DFT results

When AgCuS (room-temperature orthorhombic (beta), Cmc21) is measured, the band gap is 1.25 eV (powder, 300 K, diffuse reflectance). Calculations on AgCuS (Cmcm) with HSE06 yield a calculated widest band gap in the vicinity of the Fermi level of 1.228 eV and a calculated occupied-unoccupied gap of 1.228 eV.

With PBEsol, we obtain for a substitutional In impurity at the Au site in BaAuGe (P2₁3, no. 198) (1 in every 8 substituted) a ΔE_sub of 0.85 eV.

Calculations on a substitutional Al impurity at the Mo site in a sheet of MoTe₂ (11.1% Al doping) with PBEsol yield a WF of 4.68 eV.

Calculations on a neutral La vacancy in LiLa2SbO6 (P21/c) (40-atom cell) with r²SCAN+rVV10 yield a net magnetic moment of the simulation cell (spin only) of 3 Bohr magnetons and a maximum local spin moment of 0.644 Bohr magnetons.

Calculations on the (001) face of CaGeO₃ (C2/c, no. 15) (10.7 Å thick) with HSE06 yield a calculated minimum direct band gap of 4.563 eV.

Calculations on Ba substituting for Sr in Sr2CaZn3Sn4 (C222) (1 in 6) with optPBE-vdW (remark: doubtful: it includes the strain energy of another functional's geometry) yield a ΔE_sub of -0.28 eV.

With PBEsol, we obtain for the (101̄1) face of Sc₂Hf₃N₄ (P3̄m1, no. 164) (10.8 Å thick) a WF of 3.49 eV.

With r²SCAN, we obtain for the (100) surface of DyCu2Si2 (I4/mmm) (3.9 Å film) (remark: doubtful: the cell isn't fully relaxed) a magnetization M of 0.95 μ_B/atom.

Calculations on Cs₂AgAuBr₅Cl (Fmm2, no. 42) with MACE-MPA-0 (machine-learned potential) yield a highest Γ-point phonon frequency of the simulation cell of 279.3 cm-1 and a Cs₂AgAuCl₆–Cs₂AgAuBr₆ mixing energy (I4/mmm endmembers as reference) of 3.778 meV per atom.

With PBEsol, we obtain for the (010) face of Rb₂P₂MnS₆ (P2₁/c, no. 14) (18.3 Å thick) a maximum local spin moment of 4.315 Bohr magnetons.

Calculations on Hf₂IrAl₃ (P6₃/mmc, no. 194) with vdW-DF yield a mean density of states in a window of roughly ±0.4 eV centred on E_F of 0.815 states/eV per atom.

With OFR2, we obtain for the (100) face of Ag₃Al (C2/m, no. 12) (10.0 Å thick) a WF of 4.21 eV.

Calculations on AlGaTe₅ (I4̄, no. 82) with r²SCAN+D3(BJ) yield a directional harmonic mean hole mass ⟨1/m_h*⟩⁻¹ of 0.435 m_0 and a Ga₂Te₅–Al₂Te₅ mixing energy (I4/m endmembers as reference) of 1.230 meV per atom.

With MACE-MPA-0 (machine-learned potential), we obtain for Fe₂IrAl₃ (P4/mmm, no. 123) a shear modulus (VRH average) of 104.9 GPa, a Young's modulus E in the Hill approximation of 259.1 GPa, a single-crystal elastic constant C11 of 254.8 GPa, a single-crystal elastic constant C12 of 103.0 GPa, a single-crystal elastic constant C13 of 118.2 GPa and a single-crystal elastic constant C33 of 283.0 GPa.

With BEEF-vdW, we obtain for a substitutional Si impurity at the As site (site 1 of 3) in Al₅NAs₃Sb (Cm, no. 8) (1 in every 18 substituted) a calculated occupied-unoccupied gap of 0.000 eV.

Calculations on the (100) face of ZrCoSi₃ (Cmmm, no. 65) (7.6 Å thick) with PBEsol yield a specific surface energy of 2.07 J/m^2.

With WC, we obtain for the (112̄0) face of ordered Mg₀.₂₅Cd₀.₂₅Hg₀.₅Te (R3m, no. 160) (11.5 Å thick) (remark: doubtful: it includes the strain energy of another functional's geometry) a specific surface energy of 0.31 J/m^2.

With PET-OMat-S (machine-learned potential), we obtain for NbNiAl2 (P4/mmm) a volume per atom of 14.4 Å^3/atom.

Calculations on the (001) surface of CrAl4 (I4/m) (10.3 Å film) with r²SCAN yield a magnetization M of 0.63 μ_B/atom.

Calculations on Ba₂CaCdTi₂Se₈ (Pm, no. 6) with HSE06 yield a calculated band gap E_g of 2.15 eV.

Calculations on Ti3MoAl2 (P-3m1) with PBEsol (remark: without LO-TO splitting) yield an ω_max(Γ) of 375 cm-1.

Calculations on a neutral Mn antisite on the Li site in LiMnO₄ (Cmcm, no. 63) (48-atom supercell) with HSE06 yield a calculated widest band gap in the vicinity of the Fermi level of 1.098 eV, a calculated occupied-unoccupied gap of 0.000 eV, a net magnetic moment of the simulation cell (spin only) of 6 Bohr magnetons and a maximum local spin moment of 3.843 Bohr magnetons.

With HSE06, we obtain for a neutral Au interstitial in Au₁₂AgZn₃ (P4/mmm, no. 123) (32-atom supercell, elemental reference states) (remark: doubtful: it includes the strain energy of another functional's geometry) a defect formation energy of 3.05 eV.

Calculations on Mg substituting for Ag in ScAgZn2 (F-43m) (1 in 8) with HSEsol yield a mean density of states in a window of roughly ±0.4 eV centred on E_F of 0.308 states/eV per atom.